Calculated properties

crystal  space group  system  functional  remark  result  experiment
CSi15  Amm2  -  GFN1-xTB (tight binding)  -  lowest zone-centre optic mode frequency (negative when imaginary) 68.63 cm⁻¹  -
trigonal GeSi5C6  No. 156  -  MACE-MPA-0 (machine-learned potential)  -  volume 10.8 A^3/atom  -
trigonal ordered In0.5Ga0.5S0.125Se0.875  No. 156  -  revPBE+D3(BJ)  -  calculated electronic band gap 0.63 eV  -
w-BN  -  +1.5% strain along [0001], no Poisson relaxation  PBE+D3(BJ)  without LO-TO splitting  maximum zone-center phonon frequency (no LO-TO splitting) 1109 cm⁻¹  unstrained BN (hexagonal, P63/mmc): highest zone-centre phonon 1370 cm⁻¹ (Lorentz oscillator parameters from literature infrared data)
monoclinic Sc2GeSiO7  No. 8  -  DFT-PBE  -  calculated electronic band gap 4.60 eV  -
monoclinic ordered MgGe0.5Si0.5O3  No. 9  -  SevenNet-l3i5 (machine-learned potential)  -  G_VRH 51.82 GPa; isotropic Young's modulus in the Voigt–Reuss–Hill (VRH) scheme 131.7 GPa; Voigt-Reuss-Hill Poisson ratio ν_VRH 0.271; polycrystalline P-wave velocity 6.897 km s⁻¹; isotropic aggregate V_S 3.865 km s⁻¹; Θ_D (elastic) 563.5 K  -
trigonal SnBi4Te7  No. 164  +2.4% biaxial strain parallel to (0001)  vdW-DF-C09  doubtful: the gap is so narrow that the bands may be inverted  conduction-band effective mass 0.11 m0  -
tetragonal Ba3RhVO7  No. 107  -  DFT-r2SCAN  -  total magnetic moment per atom 0.03 Bohr magnetons per atom  -
cubic Fe3O4  -  +2.4% biaxial strain parallel to (001)  DFT-PBE  not the ground state  calculated electronic band gap 0.00 eV  -
post-perovskite Ga2O3  -  -  DFT-PBE  doubtful: it includes the strain energy of another functional's geometry  energy relative to the C2/m phase 282.3 meV atom⁻¹  -
tetragonal Cd4SnSeTe4  No. 99  in the Pb4SnSeTe4 lattice  rev-vdW-DF2  -  average nearest-neighbour interatomic distance 2.928 Å; average Cd-site bond length (4 nearest neighbors) 2.967 Å  -
HgSnCO  R3m  +1.8% shear strain between [1-100] and [0001]  DFT-PBE  -  total energy per atom referenced to zero strain 0.597 meV atom⁻¹; τ 0.586 GPa  -